DFT results

LDA gives cubic VFeCoSn (space group #216) a lowest zone-centre optic mode frequency (negative when imaginary) of 160.7 cm⁻¹.

r²SCAN predicts that Pd2InAl (space group P4/mmm) (remark: doubtful) has a mean Fermi velocity ⟨vF⟩ of 8.591 10⁵ m/s.

GGA-PBEsol gives monoclinic ordered ScSe0.5Te0.5 (space group #12) a density of electronic states g(E) within roughly 0.4 eV on either side of the Fermi level of 0.572 states/eV per atom.

GGA-PBEsol predicts that scheelite-type BaMoO4 (space group I41/a) (+2.4% uniaxial strain along [100], other dimensions held) has a total energy per atom referenced to zero strain of 2.745 meV/atom and a uniaxial normal stress (compression negative) of 2.197 GPa.

EAM (force field) gives MoAu2 (space group Fd-3m) a V/N of 17.1 Å^3/atom.

BLYP predicts that hexagonal MgRhAl (space group #189) has an E_f of -0.75 eV per atom.

GGA-PBEsol predicts that SO2 (space group Fdd2) (remark: without LO-TO splitting) has a maximum zone-center phonon frequency (no LO-TO splitting) of 1235 cm⁻¹. When SO2 (Aea2) is measured, the highest zone-centre phonon is 1322 cm⁻¹ (infrared absorption).

r²SCAN+SOC gives rhombohedral Ti2Si5C7 (space group #160) (remark: doubtful: it includes the strain energy of another functional's geometry) an E_f of -0.27 eV per atom.

rVV10 predicts that trigonal Mo2Sn2PtS10 (space group #164) has a V/N of 20.7 Å^3/atom.

mBEEF gives rhombohedral CdSc2O (space group #160) (remark: doubtful: it includes the strain energy of another functional's geometry) an E_f of -1.60 eV per atom.

AM05 gives monoclinic SrGe2Br5Cl (space group #8) a directionally averaged hole effective mass (harmonic mean) of 1.694 mₑ.

PBEsol+D3 predicts that monoclinic LaHS2 (space group #11) has a lowest zone-centre optic mode frequency (negative when imaginary) of -168.5 cm⁻¹.

GGA-PBEsol gives β-gallium(III) nitride (+0.75% uniaxial strain parallel to [111]) a lowest zone-centre optic mode frequency (negative when imaginary) of 529.0 cm⁻¹, a direction-averaged lattice contribution to the thermal conductivity at 300 K of 201.0 W/mK, a phonon thermal conductivity perpendicular to the c-axis at 300 K of 202.9 W/mK, a κL along the c axis at 300 K of 197.3 W/mK and an average κL at 300 K (isotopically pure) of 280.7 W/mK. Experimentally, GaN (P63mc) has a thermal conductivity of 2 W/(cm K) (single crystal, 1e+18 carriers per cm³, in the basal plane, 298 K, n-type, laser flash). Experimentally, unstrained GaN (P63mc) has a thermal conductivity of 200 W/(m K) (along c). Experimentally, unstrained GaN (wurtzite, P63mc) has a thermal conductivity of 2 W/(cm K), or 200 W/(m K).

GGA-PBEsol predicts that Pt7Ag (space group Fm-3m) (remark: doubtful) has a density of electronic states g(E) within roughly 0.2 eV on either side of the Fermi level of 1.313 states/eV per atom.

MACE-MPA-0 (machine-learned potential) gives trigonal La3As2P (space group #164) a lowest zone-centre optic mode frequency (negative when imaginary) of 79.21 cm⁻¹.

PET-OMat-S (machine-learned potential) gives ZrNi2Cu3 (space group P6/mmm) an E_f of -0.18 eV per atom.